Within GFN1-xTB (tight binding), C4SiGe5 [Cm] is found to have a cell volume per atom of 14.4 Å^3/atom. 2H-YCuO2 [P63/mmc] was studied in r²SCAN, where its lattice parameter a equals 3.533 angstrom, its cell length c equals 11.33 angstrom, its volumetric mass density equals 5.002 g/cm³, its avg. NN distance rNN equals 1.927 angstrom, its shortest O nearest-neighbour distance equals 1.808 angstrom and its largest O–ligand distance in the first coordination shell equals 1.808 angstrom. Experiment gives it a = 3.522, c = 11.42 Å (powder).